First-principles data

[GGA-PBEsol] TaCo₂Ni (space group Pmm2, No. 25): net magnetic moment μ = 0.55 μ_B/atom
[HSEsol] ZrVSe4 (space group Pc), +1.6% biaxial strain in the (001) plane: net magnetic moment μ = 0.17 μ_B/atom
[GGA-PBEsol] ScBi₂FeO₆ (space group R3, No. 146), +2.4% strain along [0001], no Poisson relaxation: net magnetic moment μ = 0.50 μ_B/atom
[GGA-PBEsol] LiTi₃O₆ (space group P-3m1, No. 164): net magnetic moment μ = 0.10 μ_B/atom
[LDA] MnTe (space group Cmcm, No. 63): net magnetic moment μ = 0.00 μ_B/atom
[PBE+U] MnNi₇O₁₂ (space group Im-3, No. 204): net magnetic moment μ = 0.55 μ_B/atom
[GGA-PBE] MgCoPCl (space group I-4m2, No. 119) (remark: not the ground state): net magnetic moment μ = 0.51 μ_B/atom
[r²SCAN] Cu4GeSiO8 (space group I-4): net magnetic moment μ = 0.29 μ_B/atom
[GGA-PBEsol] RuCo (space group R-3m, No. 166) (remark: doubtful): net magnetic moment μ = 0.53 μ_B/atom
[GGA-PBEsol] CeB₂C₂ (space group P4/mbm, No. 127): net magnetic moment μ = 0.00 μ_B/atom
[PW91] Pt₃Fe (space group P4/mmm, No. 123), +3.6% isotropic strain within the (001) plane: net magnetic moment μ = 0.00 μ_B/atom; vs measured: unstrained Fe0.25Pt0.75 (alloy, Fm-3m): saturation moment per atom 0.94 μB (4.2 K, magnetization)
[GGA-PBEsol] Fe₃Co₂Pd₂ (space group R3m, No. 160), -3.6% uniaxial deformation along [0001]: net magnetic moment μ = 1.72 μ_B/atom
[GGA-PBE] VSnHfSe6 (space group P3m1): net magnetic moment μ = 0.13 μ_B/atom
[r²SCAN] Ag₃NiB₃O₇ (space group P-1, No. 2): net magnetic moment μ = 0.14 μ_B/atom
[GGA-PBEsol] Pb₂CoHgO₄ (space group P4/mmm, No. 123): net magnetic moment μ = 0.23 μ_B/atom
[r²SCAN] Mg₃Co₃MnO₈ (space group R-3m, No. 166): net magnetic moment μ = 0.40 μ_B/atom